First-principles data

WNb3STe7 (space group No. 6) was studied in r²SCAN (remark: doubtful: it includes the strain energy of another functional's geometry), where its ΔHf equals -0.42 eV per atom. Within GFN1-xTB (tight binding), Ge3Si5 (space group Cm) (+1.5% uniaxial strain along [100]) is found to have a lowest optical-branch frequency at the BZ center (negative for an imaginary mode) of 70.60 cm-1. Within GGA-PBEsol, Ti3VO6 (space group No. 6) (-2% uniaxial strain along [010]) is found to have an atomic volume of 10.3 Å3/atom. Within GGA-PBEsol, ordered Hg0.5Mg0.5S (space group No. 186) is found to have an elastic tensor component C13 of 41.33 GPa, an elastic tensor component C33 of 92.58 GPa, an elastic tensor component C44 of 13.37 GPa, a Hill-averaged Poisson ratio of 0.373, an aggregate compressional wave velocity VP of 4.008 km/s and a polycrystalline transverse sound velocity of 1.801 km/s. VPt2Se4Te2 (space group No. 12) was studied in vdW-DF, where its magnetization M equals 0.19 μB/atom. Within GGA-PBE, tantalum mononitride (TaN) (space group No. 194) (on the lattice of MoN) is found to have an average DOS within approximately ±0.2 eV of the Fermi level of 0.207 states/eV per atom. hexagonal-diamond germanium (+1.6% uniaxial strain along [11-20]) was studied in AM05, where its lowest optical-branch frequency at the BZ center (negative for an imaginary mode) equals 50.11 cm-1. LaBiAl2O6 (space group R32) was studied in GGA-PBE, where its orientationally averaged effective hole mass (harmonic average) equals 1.849 m₀. Within PBE+rVV10L, AgCuAu2Sn2 (space group No. 71) (+0.75% uniaxial strain along [001]) is found to have an average DOS within approximately ±0.2 eV of the Fermi level of 0.357 states/eV per atom. Within MACE-MPA-0 (machine-learned potential), ordered CsTlBr1.5Cl1.5 (space group No. 42) is found to have a ΔHf of -1.36 eV per atom. Within optB88-vdW, TiSSe (space group No. 187) (on the lattice of MoSSe) is found to have an average DOS within approximately ±0.2 eV of the Fermi level of 0.341 states/eV per atom. Within MACE-MPA-0 (machine-learned potential), Lu2Ga2AlN5 (space group No. 107) is found to have a lowest optical-branch frequency at the BZ center (negative for an imaginary mode) of -284.1 cm-1. Within GGA-PBEsol, HfCoNiSi2 (space group No. 5) (remark: doubtful: it includes the strain energy of another functional's geometry) is found to have a ΔHf of -0.79 eV per atom. Within PBE+D4, ordered In0.75Ga0.25Bi (space group No. 25) (+2.4% biaxial strain in the (100) plane) is found to have an average DOS within approximately ±0.2 eV of the Fermi level of 0.294 states/eV per atom, an E_strained − E_unstrained of 3.595 meV atom⁻¹ and a mean in-plane stress (negative in compression) of 0.653 GPa. Experimentally, YTaO4 (C2/c) at ambient pressure has a band gap of 5.0 eV (transmittance). yttrium tantalate (YTaO4) (space group No. 115) (at 10 GPa) was studied in HSE06@PBE, where its computed minimum direct energy gap equals 4.822 eV. A 2D slab of SbInSe2Te was studied in r²SCAN (remark: doubtful), where its electron affinity (EA) equals 4.89 eV. A 2D slab of lead monoxide (PbO) was studied in r²SCAN, where its electron band mass equals 0.41 m₀. Measurements on CdGeP2 (I-42d) at ambient pressure find a volume of 22.15 Å³/atom (diffraction). Within MACE-MPA-0 (machine-learned potential), cadmium germanium phosphide (CdGeP2) (space group No. 115) (at 2 GPa) is found to have an atomic volume of 22.7 Å3/atom. Within PBE+D3(BJ), ordered In0.5Ga0.5As0.5Sb0.5 (space group No. 160) is found to have an average DOS within approximately ±0.2 eV of the Fermi level of 0.090 states/eV per atom. TaMoC2 (space group No. 123) was studied in GGA-PBE, where its K0 equals 328 GPa. Within PBE+U, Na2CuFeF6 (space group No. 14) is found to have a magnetization M of 0.30 μB/atom. Within DFT-LDA, TiGeC2 (space group No. 186) (+0.8% biaxial strain in the (0001) plane) is found to have a unit-cell parameter a of 3.258 Å, a unit-cell parameter c of 10.72 Å, a mass density of 4.872 g/cm³, a mean distance to the closest neighbouring atom of 1.991 Å, a minimum distance from C to its nearest neighbors of 1.982 Å and a distance from C to its farthest first-shell neighbor of 2.040 Å. Within PBEsol+D3(BJ), ordered Cd0.8Mg0.2Se (space group No. 119) is found to have a Debye temperature from elastic constants of 181.9 K. A sheet of ZrCl (+0.8% biaxial strain in its plane) was studied in PET-OMAD-S (machine-learned potential), where its lowest optical-branch frequency at the BZ center (negative for an imaginary mode) equals 85.88 cm-1. Within GGA-PBE, TlYS2 (space group No. 166) is found to have a computed Eg of 1.46 eV. Within DFT-LDA, BaSrCoNiO5 (space group No. 47) (at 6 GPa) is found to have an atomic volume of 11.6 Å3/atom. Within PET-OMat-S (machine-learned potential), orthorhombic iron ditelluride (+1% uniaxial strain along [010]) (remark: without LO-TO splitting) is found to have a maximum zone-center phonon frequency (no LO-TO splitting) of 256 cm-1. Within GGA-PBE, Ga2Al4NSb5 (space group No. 156) is found to have an average DOS within approximately ±0.4 eV of the Fermi level of 0.155 states/eV per atom. Within HSE, a 2D slab of Ta3VSe8 (remark: doubtful: this k-mesh is coarse for a metal) is found to have a work function Φ of 4.76 eV. Within PET-MAD-S 1.6 (machine-learned potential), PbGe2Se3 (space group P-3m1) is found to have a K0 of 55 GPa. Within PBE+D3(BJ), Cr2WMoS8 (space group P3m1) (remark: doubtful) is found to have a ΔHf of -0.89 eV per atom. Ba5Bi3 (space group No. 193) (+2% uniaxial strain along [1-100]) was studied in GGA-PBEsol, where its E_strained − E_unstrained equals 2.731 meV atom⁻¹ and its uniaxial tensile stress (negative in compression) equals 0.926 GPa.